| Compound | Symmetry | System | experiment | Functional | Remark | Volume per atom [A^3/atom] |
|---|---|---|---|---|---|---|
| TaNb3As2P2 | Cm, No. 8 | under biaxial strain of +2.25% in the (010) plane | - | PET-OMat-S (machine-learned potential) | - | 17 |
| ordered In0.5Ga0.5N | R3m, No. 160 | under biaxial strain of +2.25% in the (0001) plane | - | revPBE+D3 | - | 14 |
| In2AlN3 | Cmc21, No. 36 | under biaxial strain of +3% in the (001) plane | - | SevenNet-0 (machine-learned potential) | - | 15 |
| Zr2Ag | I4/mmm, No. 139 | at 3 gigapascals | Zr2Ag (I4/mmm) at ambient pressure: volume = 21.08 Å³/atom (diffraction) | DFT-PBEsol | - | 20 |
| RhCu | P-6m2, No. 187 | - | - | DFT-PBEsol | - | 13 |
| tetragonal rutile SnO2 | - | under biaxial strain of +1.2% in the (110) plane | unstrained SnO2 (P42/mnm): volume = 11.91 Å³/atom (diffraction) | rigid-ion Morse (force field) | - | 12 |
| Cd3Be3S5Se | P3m1, No. 156 | - | - | DFT-PBEsol | - | 20 |
| CuZr | Cm, No. 8 | +2.4% uniaxial deformation along [100] | - | EAM (force field) | doubtful: it relaxed to a cell whose proportions differ from the given one's by over 8% | 18 |
| HgPbTe2 | P4/mmm, No. 123 | - | - | PET-MAD-S 1.6 (machine-learned potential) | - | 32 |
| Ti4CoAlN2 | P-6m2, No. 187 | -3% uniaxial deformation along [0001] | - | DFT-PBEsol | - | 12 |
| IrCo2NiSi8 | R3m, No. 160 | - | - | DFT-PBE | - | 14 |
| In3GaTe2Se2 | P3m1, No. 156 | under biaxial strain of +0.8% in the (0001) plane | - | DFT (LDA) | - | 30 |